{"formula": "N", "sg": "P-1, #2", "case": "+0.75% uniaxial strain along [010]", "xc": "PBEsol+D3", "computed minimum vertical band gap [eV]": 6.894, "measured": "N2 (Pa-3): optical gap = 8.5 eV (film, 6 K, VUV absorption)"}
{"formula": "LaIn2BiSe4", "sg": "P2/m", "case": "-1.2% biaxial strain in the (010) plane", "xc": "HSE06", "remark": "doubtful: the gap is so narrow that the bands may be crossed or inverted", "computed minimum vertical band gap [eV]": 0.762}
{"formula": "Ba2LaBiO6", "sg": "R-3", "xc": "HSE06", "computed minimum vertical band gap [eV]": 3.942, "measured": "Ba2LaBiO6 (monoclinic double perovskite, C2/m): optical gap = 1.77 eV (powder, diffuse reflectance)"}
{"formula": "PbLa2I2", "sg": "R-3m, #166", "case": "+1% biaxial strain in the (001) plane", "xc": "GW (G0W0@r2SCAN)", "computed minimum vertical band gap [eV]": 0.998, "optical transition energy (median) [eV]": 2.678}
{"formula": "Nb2FeS6", "sg": "Cm, #8", "case": "-1.6% uniaxial strain along [010]", "xc": "r2SCAN+D3(BJ)", "computed minimum vertical band gap [eV]": 1.292}
{"formula": "SnMg3Se2Te2", "sg": "R3m, #160", "case": "+1.2% biaxial strain in the (11-20) plane", "xc": "AM05", "computed minimum vertical band gap [eV]": 1.289}
{"formula": "KInF3", "sg": "R-3", "xc": "DD-PBE0", "computed minimum vertical band gap [eV]": 5.809}
{"formula": "ZnAg2S2", "sg": "P2_1/c, #14", "xc": "vdW-DF", "computed minimum vertical band gap [eV]": 0.415}